Rb2PdOSe in Imm2, +3.6% shear strain between [010] and [001] / PET-OMat-S (machine-learned potential) (remark: without LO-TO splitting) / ω$_{max}$(Γ): 388 1/cm
In$_{4}$La$_{4}$SeS in C2/m, no. 12 / PBEsol (remark: without LO-TO splitting) / ω$_{max}$(Γ): 211 1/cm
ordered InP$_{0.75}$As$_{0.25}$ in P3m1, no. 156 / GFN1-xTB (tight binding) (remark: without LO-TO splitting) / ω$_{max}$(Γ): 346 1/cm
Ni$_{2}$PdCoN in P4/mmm, no. 123 / r2SCAN (remark: without LO-TO splitting) / ω$_{max}$(Γ): 627 1/cm
PdNi$_{3}$Fe$_{2}$ in P4/mmm, no. 123 / SevenNet-l3i5 (machine-learned potential) (remark: without LO-TO splitting) / ω$_{max}$(Γ): 324 1/cm
Ga$_{4}$BSb$_{5}$ in R3m, no. 160 / r2SCAN (remark: without LO-TO splitting) / ω$_{max}$(Γ): 550 1/cm
hexagonal close-packed Ba / PBEsol (remark: without LO-TO splitting) / ω$_{max}$(Γ): 75 1/cm
cubic BN / r2SCAN (remark: without LO-TO splitting) / ω$_{max}$(Γ): 1040 1/cm; vs experiment: highest zone-centre phonon 1056 cm⁻¹ (zinc blende (cubic), Raman scattering)
Al$_{4}$Cu$_{2}$Fe in I4/mmm, no. 139 / PBEsol (remark: without LO-TO splitting) / ω$_{max}$(Γ): 386 1/cm
Ga$_{2}$CuAsSe$_{2}$ in I$\bar{4}$m2, no. 119 / PET-MAD-S 1.6 (machine-learned potential) (remark: without LO-TO splitting) / ω$_{max}$(Γ): 263 1/cm
Ca$_{3}$SrBaTe$_{5}$ in Cm, no. 8 / r2SCAN (remark: without LO-TO splitting) / ω$_{max}$(Γ): 185 1/cm
Ta$_{2}$LiNaS$_{4}$ in P$\bar{3}$m1, no. 164, -1.5% biaxial strain in (0001), no Poisson relaxation / r2SCAN (remark: without LO-TO splitting) / ω$_{max}$(Γ): 445 1/cm
SnTiZn$_{2}$O$_{6}$ in R3, no. 146 / SevenNet-0+D3(BJ) (machine-learned potential) (remark: without LO-TO splitting) / ω$_{max}$(Γ): 648 1/cm
Pd$_{2}$B in Pnnm, no. 58, +2% strain along the [001] axis, no transverse cell relaxation / PET-OMat-S (machine-learned potential) (remark: without LO-TO splitting) / ω$_{max}$(Γ): 544 1/cm
SrIn$_{2}$F$_{4}$ in I4/mmm, no. 139 / r2SCAN+rVV10 (remark: without LO-TO splitting) / ω$_{max}$(Γ): 353 1/cm
Bi$_{2}$Se$_{3}$ in P2$_{1}$/m, no. 11, -1.5% (100) biaxial strain / r2SCAN (remark: without LO-TO splitting) / ω$_{max}$(Γ): 179 1/cm; vs experiment: Bi2Se3 (R-3m): highest zone-centre phonon 178 cm⁻¹ (at 4 K, by Raman scattering, on a single crystal)
Cd2Pb2BiAs3 in C2 / r2SCAN (remark: without LO-TO splitting) / ω$_{max}$(Γ): 193 1/cm
rutile-type ZrO$_{2}$ in P4$_{2}$/mnm, no. 136, under 6 GPa pressure / r2SCAN (remark: without LO-TO splitting) / ω$_{max}$(Γ): 810 1/cm; vs experiment: ZrO2 (monoclinic, P21/c) at ambient pressure: highest zone-centre phonon 757 cm⁻¹ (highest Raman-active mode, Raman spectroscopy)
ordered Ba$_{0.5}$Sr$_{0.5}$ in Pm$\bar{3}$m, no. 221 / PBEsol (remark: without LO-TO splitting) / ω$_{max}$(Γ): 94 1/cm
Ga$_{3}$PSb$_{2}$ in I$\bar{4}$m2, no. 119, under 1 GPa pressure / r2SCAN (remark: without LO-TO splitting) / ω$_{max}$(Γ): 328 1/cm
Bi3S3Se2 in I4/mmm / r2SCAN+D3(BJ) (remark: doubtful: this method may have relaxed the cell to another structure than the given one; without LO-TO splitting) / ω$_{max}$(Γ): 495 1/cm
Be2HgZnTe4 in P3m1 / PBEsol (remark: without LO-TO splitting) / ω$_{max}$(Γ): 480 1/cm
GeNb$_{2}$SiSb$_{2}$ in P$\bar{4}$m2, no. 115 / PET-OMat-S (machine-learned potential) (remark: without LO-TO splitting) / ω$_{max}$(Γ): 302 1/cm
NaK$_{2}$P in F$\bar{4}$3m, no. 216 / PET-OMat-S (machine-learned potential) (remark: without LO-TO splitting) / ω$_{max}$(Γ): 154 1/cm